DFT results

Crystal	Symmetry	Case	Functional	Remark	Result	experimental value
palladium nickel silicide (PdNiSi2)	P21	(100) surface plane, 4.5 Å thick film	PBEsol	-	work function 4.89 eV	-
Sn2PtS3Se3	Cm	ultrathin sheet, N = 2 layers	r2SCAN+rVV10	doubtful	ionization energy 6.08 eV	-
trigonal Te	P3221	(10-11) surface, 14.8 Å film	HSE06+D3(BJ)	-	calculated band gap 0.00 eV	bulk Te (P3221): band gap 0.33 eV
r-boron nitride	R3m	ultrathin sheet, N = 3 layers	r2SCAN+rVV10	doubtful	ionization energy 5.85 eV	-
germanium monotelluride (GeTe)	P63/mmc	-	SevenNet-0 (machine-learned potential)	-	formation energy -0.07 eV/atom	GeTe (R3m): formation enthalpy -33.5 kJ/mol
L11 PtCu	-	-	PBE	-	density of states within about 0.2 eV of the Fermi level 0.441 states/eV per atom; mean Fermi velocity 7.246 10⁵ m/s	-
antifluorite potassium selenide (111) surface	-	17.2 Å thick film	PBE	doubtful: it includes the strain energy of another functional's geometry	surface energy 0.11 J/m2	-
alpha-Ti	P63/mmc	(0001) surface, 18.6 Å film	PBE	-	surface energy 1.97 J/m2	Ti (P63/mmc): mean surface energy 1.7 J/m²
copper gallium tungsten oxide (CuGaW2O8)	P2	-	PBEsol	-	bulk modulus 174 GPa	-
intermetallic Ir3Pt (0001) surface	P63/mmc	9.0 Å thick film	r2SCAN	-	work function 5.61 eV	-
tantalum tungsten molybdenum sulfide (Ta2WMoS8)	Pmm2	neutral O in an interstitial position, cell size N_atoms = 24	PBE+D3(BJ)	doubtful: the cell, or its vacuum, may be too small for this result	largest shift of a host atom 0.632 Å	-
iron nickel boride (FeNiB2)	Pmn21	(010) surface plane, 15.3 Å thick film	LDA	doubtful: it includes the strain energy of another functional's geometry	surface energy 3.24 J/m2	-
Ga2AlSbAs2	P3m1	(11-20) surface, 4.1 Å film	LDA	-	electron affinity 3.81 eV	-
MgZnSc2Al2O8	Imm2	-	SevenNet-l3i5 (machine-learned potential)	-	bulk modulus 161 GPa	-
cesium potassium fluoride (CsK3F4)	Pm-3m	-	r2SCAN	doubtful	hole mass (harmonic mean over directions) 1.384 m_e	-
Fe8CoNi7	P2/m	-	PBE	-	density of states within about 0.4 eV of the Fermi level 0.775 states/eV per atom; spin polarisation near the Fermi level -37.15 %; largest spin moment on one atom 2.729 μB	-
tin silicide (SnSi2)	I41/amd	(110) surface plane, 5.2 Å thick film	LDA	-	work function 4.47 eV	-
Ti2CN	P4/mmm	(110) surface, 8.5 Å film	MACE-MPA-0 (machine-learned potential)	-	surface energy 1.96 J/m2	-
sodium lanthanum cadmium phosphide (NaLaCd4P4)	P2/m	-	PBEsol	-	volume 22.3 Å³/atom	-
W2SSe3	C2/m	ultrathin sheet, 1 monolayer	LDA	-	mean electron effective mass 0.37 m_e	-
Zn6P3BrCl2	P31m	-	PET-OMat-S+D3(BJ) (machine-learned potential)	-	volume 22.6 Å³/atom	-
Pt2STe	R3m	-	optB88-vdW	-	density of states within about 0.2 eV of the Fermi level 0.537 states/eV per atom; mean Fermi velocity 6.440 10⁵ m/s	-
WMoSi4	C2/m	(100) surface, 7.8 Å film	PBE	-	work function 4.51 eV	-
molybdenum rhenium sulfide (MoReS4)	Pmmn	-	PET-OMat-S (machine-learned potential)	doubtful: it includes the strain energy of another functional's geometry	formation energy -0.60 eV/atom	-
TiSSe	R3m	sheet, 1 layer	LDA	-	calculated smallest direct gap 0.750 eV	-
aluminum gallium chloride (AlGaCl6)	C2	ultrathin sheet, 1 monolayer	PBE+D3(BJ)	-	electron affinity 3.93 eV	-
GeBi2S2Te2	R3m	sheet, 1 layer	LDA	doubtful: the gap is so narrow that the bands may be crossed or inverted	calculated band gap 0.03 eV	-
GaPSe4	I-4	-	PBE	-	volume 27.9 Å³/atom	-
fluorite-type cobalt disilicide (111) surface	-	6.1 Å thick film	PBEsol	-	mean distance to the nearest neighbour 2.277 Å; distance between the film's outermost nuclei 4.422 Å; shortest distance between two atoms 2.269 Å	-
titanium vanadium tungsten silicide (Ti6VW3Si6)	P312	-	PBE	-	volume 15.1 Å³/atom	-
rock-salt strontium telluride (110) surface	-	7.0 Å thick film	PBEsol	-	mean distance to the nearest neighbour 3.254 Å; distance between the film's outermost nuclei 4.733 Å; shortest distance between two atoms 3.201 Å	-
Ge2SiN4	Pm	Sb incorporated on the Ge sublattice (site 2 of 4), substituted fraction x = 1/8	r2SCAN+rVV10	doubtful: it includes the strain energy of another functional's geometry	substitution energy 4.14 eV	-